First-principles data

| Compound | Space group | System | Method | Remark | Result | measured |
|---|---|---|---|---|---|---|
| TiCu2Al | P4/mmm, tetragonal | ordered P4/mmm structure with 33% unlike-atom pairs | DFT (r2SCAN) | - | theoretical density 6.183 g/cm³; avg. NN distance r_NN 2.569 Å | - |
| ordered Zr0.5Ti0.5SeTe | P3m1, trigonal | P = 3 GPa | TM | - | electronic density of states near the Fermi level (within about 0.2 eV) 0.339 states/eV per atom | - |
| AuSi | P6_3/mmc, hexagonal | - | DFT (PBEsol) | - | cell volume per atom 17.6 Å³ per atom | - |
| Ca4CoSe5 | R-3m, rhombohedral | - | DFT (PBEsol) | - | cell volume per atom 22.6 Å³ per atom | - |
| Sc2Pd2Pb | P4/mbm, tetragonal | (110) plane strained biaxially by -3% | DFT (r2SCAN) | - | strain along the (110) plane normal 3.182 % | - |
| HfFePd6 | P4/mmm, tetragonal | - | PET-OMat-S (machine-learned potential) | not the ground state; without LO-TO splitting | highest phonon wavenumber at q = 0 (without LO–TO splitting) 203 1/cm | - |
| NaPuCO5 | P6_3/mmc, hexagonal | biaxially strained by +3.6% in the (11-20) plane, cell otherwise fixed | DFT (PBEsol) | - | avg. NN distance r_NN 1.683 Å; minimum distance from Na to its nearest neighbors 2.912 Å; first-shell Na bond distance (max.) 3.099 Å | - |
| Rb2CdGeSe4 | I-4, tetragonal | - | DFT (LDA) | - | hole effective mass m_h* harmonically averaged over directions 0.549 m0 | - |
| oxygen | P4_2/mnm, tetragonal | P = 1.5 GPa | DFT (r2SCAN) | - | magnetic moment 1.00 Bohr magnetons per atom | - |
| ScCoBC | Pmc21 | - | hybrid DFT (HSE06) | doubtful: it includes the strain energy of another functional's geometry | ΔE vs. Pmm2 order -42.20 meV/atom | - |
| TiRu6Si5 | Cmmm, orthorhombic | - | MACE-MPA-0 (machine-learned potential) | - | lowest optical-branch frequency at the BZ center (negative for an imaginary mode) 108.3 1/cm | - |
| C2H10N2O5 | P2_12_12, orthorhombic | - | TASK | doubtful | hole effective mass m_h* harmonically averaged over directions 5.581 m0 | - |
| Ba3CaRu2S9 | P-3m1, trigonal | - | MACE-MPA-0 (machine-learned potential) | without LO-TO splitting | highest phonon wavenumber at q = 0 (without LO–TO splitting) 361 1/cm | - |
| carbon dioxide | Cmce, orthorhombic | - | hybrid DFT (HSE06) | - | theoretical bandgap energy 8.44 eV | - |
| Ba5Bi2OTe | P4/mmm, tetragonal | - | DFT (LDA) | - | hole effective mass m_h* harmonically averaged over directions 0.150 m0 | - |
| MgZn3S2Se2 | Pmm2 | on the lattice of CdZn3S2Se2 | hybrid DFT (HSE06) | - | bulk elastic modulus 57 GPa | - |
| copper cadmium germanium sulfide | Aem2, orthorhombic | - | DFT (r2SCAN) | - | ΔE vs. I-42m order 24.16 meV/atom | - |
| Sr2SiPtO6 | I4/m | - | N12 | - | bulk elastic modulus 188 GPa | - |
| SnGe5 | Cm, monoclinic | P = 0.5 GPa | DFT (PBEsol) | - | cell volume per atom 24.5 Å³ per atom | - |
| NbWAl10 | P312, trigonal | - | PET-OMat-S (machine-learned potential) | without LO-TO splitting | highest phonon wavenumber at q = 0 (without LO–TO splitting) 372 1/cm | - |
| cubic ScPb2TaO6 | - | P = 3 GPa | hybrid DFT (HSE06) | - | a 8.085 Å; theoretical density 9.253 g/cm³; avg. NN distance r_NN 2.159 Å; minimum distance from Ta to its nearest neighbors 1.972 Å; first-shell Ta bond distance (max.) 1.972 Å; volume change -1.656 % | ScPb2TaO6 (Fm-3m) at ambient pressure: a = 8.136 Å (powder X-ray diffraction) |
| Ti8Ru3Cu5 | P4mm, tetragonal | - | hybrid DFT (HSE06) | - | theoretical bandgap energy 0.00 eV | - |
| Ga2Al2N3P | Cm, monoclinic | - | optB88-vdW | doubtful: it includes the strain energy of another functional's geometry | enthalpy of formation -0.85 eV/atom | - |
| Nb2SnSSe5 | P3m1, trigonal | - | r2SCAN+D3(BJ) | - | enthalpy of formation -0.78 eV/atom | - |
| KTlAu2I4 | I222, orthorhombic | (010) plane strained biaxially by -3.6% | MN12-SX | - | theoretical bandgap energy 3.39 eV | - |
| C20H16Br2 | P-1 | at 1.5 GPa | rVV10 | - | electron effective mass m* 1.36 m0 | - |
| In2AlSb3 | I4/mmm, tetragonal | ε_[110] = -3%, uniaxial | MACE-MPA-0 (machine-learned potential) | - | cell volume per atom 26.6 Å³ per atom | - |
| W3VS6Se2 | P3m1 | - | r2SCAN+D3(BJ) | - | a 3.200 Å; cell length c 24.97 Å; theoretical density 7.146 g/cm³; avg. NN distance r_NN 2.412 Å; minimum distance from S to its nearest neighbors 2.337 Å; first-shell S bond distance (max.) 2.412 Å | - |
| FeNi5 | Pmmm, orthorhombic | under +2.25% shear between [001] and [010] | MACE-MPA-0 (machine-learned potential) | - | elastic strain energy 2.347 meV/atom; stress in shear 3.015 GPa | - |
| Pb2ZnSe2Te | I-4m2 | - | AM05 | doubtful: the gap is so narrow that the bands may be inverted | hole effective mass m_h* harmonically averaged over directions 0.423 m0 | - |
| W2Mo5 | I4/mmm | - | vdW-DF3-opt1 | - | cell volume per atom 15.6 Å³ per atom | - |
| C6H4Br2O2S | Pc, monoclinic | (001) plane strained biaxially by +2% | HSE06+D3(BJ) | - | theoretical E_g (direct) 4.250 eV; hole effective mass m_h* harmonically averaged over directions 5.180 m0 | - |